Experimentally, ScN (Fm-3m) has a bulk modulus of 221 GPa (powder, synchrotron XRD in a diamond anvil cell to 53.9 GPa). At the WC level, rocksalt scandium nitride (Fm-3m, no. 225) shows a compression modulus of 214 GPa. According to PBE, Pb2ZrTiO6 (Amm2) has a volume per atom of 14.1 Å³ per atom. According to r²SCAN, LaPt3B (P6/mmm, no. 191) has a N(E) within ~0.2 eV of EF of 0.391 states/eV per atom. At the WC level, Zr8C3N5 (C2/m, no. 12) (C2/m-ordered, unlike-pair fraction 54%) (remark: doubtful: it includes the strain energy of another functional's geometry) shows a ΔHf of -1.79 eV per atom. According to MACE-MPA-0 (machine-learned potential), SrSc2TiO6 (P4/mmm, no. 123) has a volume per atom of 12.9 Å³ per atom. Measurements on MoSi2 (I4/mmm) find a volume of 13.42 Å³/atom (diffraction). At the SCAN level, alpha-molybdenum disilicide (I4/mmm, no. 139) shows a volume per atom of 13.3 Å³ per atom. At the PET-OMAD-S (machine-learned potential) level, Pt2InP (Pmn21, no. 31) (+2% strain along [001], no Poisson relaxation) shows a strain energy of 5.086 meV/atom and an axial stress under uniaxial loading (tensile positive) of 4.716 GPa. According to HSE06@PBE, Cd4S3Se (P3m1) (at 2 GPa) has a computed energy gap of 1.64 eV. At the PBEsol level, HfTiCN (R3m, no. 160) (in the HfZrCN lattice) shows a ⟨dNN⟩ of 2.274 Å and a mean bond length between the Ti site and its 6 nearest neighbours of 2.272 Å. According to rVV10, GeSb2Se2Te2 (R3m, no. 160) has a lowest zone-center optical phonon frequency (negative if imaginary) of 31.53 cm⁻¹. At the SevenNet-0 (machine-learned potential) level, Cd5SSe2Te2 (R3m, no. 160) (+1% axial strain in the [0001] direction) shows a strain energy of 0.439 meV/atom and an axial stress under uniaxial loading (tensile positive) of 0.450 GPa. According to r²SCAN+D4, InGaSb2 (P3m1) (at 2 GPa) has a volume per atom of 30.5 Å³ per atom.